First-principles data

Zr₃W in contact with HfO₂ / r2SCAN with HSE06 band edges (remark: a learned potential made the glass; doubtful) / p-type barrier height: 4.27 eV
Rh(001)/WO₃(001) interface / r2SCAN+rVV10 / interfacial separation: 1.61 Å
δ-Ni₂Si(100) deposited on monoclinic SrSiO₃(111̄) / r2SCAN+rVV10 (remark: this method failed a lab check: work of separation) / separation work: 0.949 J m⁻²
BaSnO3/KNbO3 on SrHfO3(001) / a dielectric-dependent hybrid+SOC (remark: this method failed a lab check: barrier for electrons) / barrier height for electrons going from BaSnO₃ to KNbO₃: 0.103 eV
monoclinic Ca₂CdAs₂ (#8) / HSE06 / computed band gap: 1.38 eV [experiment: band gap = 1.0 eV (UV/vis absorption)]
NiAs-type RhTe(101̄0) deposited on fcc Cu(111), lattice match 2 / r2SCAN+rVV10 / separation work: 1.45 J m⁻² / shortest nearest-neighbour distance across the interface: 2.40 Å / Φ(RhTe) − Φ(Cu): -0.132 eV
cubic Laves phase ScNi₂(111) deposited on hexagonal MoS₂(0001) / r2SCAN+rVV10 (remark: this method failed a lab check: work of separation) / separation work: 1.56 J m⁻²
fcc Pd(100) deposited on pyroxene-type BiGaO₃(100), lattice match 3 / r2SCAN+rVV10 / shortest nearest-neighbour distance across the interface: 2.05 Å / interface dipole potential step ΔV: 1.03 eV
SiGe (Ge fraction 0.25)/SiGe (Ge fraction 0.625) interface, coherently strained to (001)-oriented Ge / HSE06+SOC / barrier height for electrons going from Si₀.₇₅Ge₀.₂₅ to Si₀.₃₇₅Ge₀.₆₂₅: 0.360 eV / barrier height for holes going from Si₀.₇₅Ge₀.₂₅ to Si₀.₃₇₅Ge₀.₆₂₅: -0.177 eV / computed energy gap of Si₀.₇₅Ge₀.₂₅: 0.537 eV / computed energy gap of Si₀.₃₇₅Ge₀.₆₂₅: 0.719 eV
L21 Co₂FeAl(110) deposited on tetragonal Fe₂B(101) / r2SCAN+rVV10 / separation work: 4.21 J m⁻² / shortest nearest-neighbour distance across the interface: 2.10 Å / Φ(Co₂FeAl) − Φ(Fe₂B): 0.632 eV
orthorhombic Ca₂Sn(101)/rhombohedral KErTe₂(101̄4) interface / r2SCAN+rVV10 with HSE06 band edges (remark: 4f levels left out) / barrier height for holes going from Ca₂Sn to KErTe₂: 1.11 eV / barrier height for electrons going from KErTe₂ to Ca₂Sn: -0.160 eV
cubic SrO(100) deposited on cubic CuI(100) / r2SCAN+rVV10 / separation work: 0.710 J m⁻² / shortest nearest-neighbour distance across the interface: 1.80 Å / interface dipole potential step ΔV: -2.50 eV